Computed values

When a P-for-Ge substitution in α-GeSe in Pnma, orthorhombic (chemical potentials referenced to the elemental phases) is calculated with rev-vdW-DF2 with HSE06 band edges (remark: not checked against measurements), the formation energy with Fermi level in mid gap is 1.08 eV and the most stable charge with Fermi level in mid gap is 1 e.
When an O atom (bonded to H, and to Ir of the surface) of intact adsorbed OH on Ir(111)-(2×2) with 0.25 ML of O in fcc sites (adsorption density 0.98 nm⁻²) is calculated with r2SCAN ΔSCF on r2SCAN+rVV10 geometries (remark: not checked against measurements), the core-level O 1s binding-energy shift (relative to O bonded to 2 H in gaseous H2O, after adding the adsorbate-free surface's work function) is -4.76 eV, the initial-state part of the O 1s shift (relative to O bonded to 2 H in gaseous H2O, after adding the adsorbate-free surface's work function) is 0.72 eV and the final-state (screening) part of the O 1s shift (relative to O bonded to 2 H in gaseous H2O, after adding the adsorbate-free surface's work function) is -5.48 eV.
When AlN in the NaCl (B1) structure containing 25% magnesium and 25% zirconium on the metal sites (unstressed, disorder represented by a single Al24Mg12Zr12N48 quasirandom cell) is calculated with r2SCAN+rVV10, the effective coordination number of Al is 5.6, the mean bond length of Al is 2.076 Å, the effective coordination number of Zr is 5.8, the mean bond length of Zr is 2.172 Å, the effective coordination number of Mg is 5.8 and the mean bond length of Mg is 2.189 Å.
When the gas-phase dissociation HfCl3(NCO)⁺ → HfCl3⁺ + NCO is calculated with ωB97M-V//ωB97X-D3(BJ) (remark: not checked against measurements), the dissociation energy at 0 K is 2.13 eV.
When a surface Al atom (bonded to 5 O; 0.6 Å below the adsorbate-free surface's top heavy atom) beside reacted ZnMe2 (split into CH3Zn (on O) and CH3 (on Al)) on bare α-Al2O3(0001) (coverage 0.73 per nm²) is calculated with PBEsol ΔSCF on r2SCAN+rVV10 geometries (remark: its lab check passed, but had no case like this; its calibration, in a metal, may not carry over; other products may be lower), the core-level Al 2p3/2 binding energy (from the vacuum level of the adsorbate-free surface, calibrated to one measured line) is 78.31 eV.
We ran RPBE on r2SCAN geometries on cubic RuAl in Pm-3m, cubic and found that its formation energy is -0.63 eV per atom. In experiments on it, the formation enthalpy is -124 kJ/mol, or -0.643 eV per atom (give or take 0.017, by direct synthesis calorimetry).
When an O atom (bonded to 1 In and 2 Ga; 3.06 Å from the defect) at interstitial H (charge -1; as H on metal; nearest metals In at 1.8 Å, Ga at 2.7 Å, In at 2.8 Å, Ga at 2.9 Å and Ga at 3.1 Å) in amorphous In-Ga-O with In:Ga = 1:1 is calculated with DFT (r2SCAN) (remark: not checked against measurements; a learned potential made the glass; usually not the lowest form at this charge; without the cell's charged background, about 0.2 eV higher per unit of positive charge; with the core hole its sign may differ), the initial-state O 1s binding-energy shift (relative to its element's mean in the defect-free film) is 0.32 eV and the initial-state O 1s binding-energy shift (relative to the same atom without the defect) is 0.15 eV.
When Sc-substituted m-phase HfO2 (P21/c) with a Sc cation fraction of 6.25% and a compensating O-vacancy fraction of 1.56% (epitaxially strained to the (001) plane of the polar phase at +2% biaxial strain, in its own lowest-energy orientation, single Hf30Sc2O63 SQS) is calculated with DFT (PBEsol) (remark: not checked against measurements), the shortest edge of the pseudocubic cell is 5.118 Å, the middle edge of the pseudocubic cell is 5.118 Å and the longest edge of the pseudocubic cell is 5.326 Å.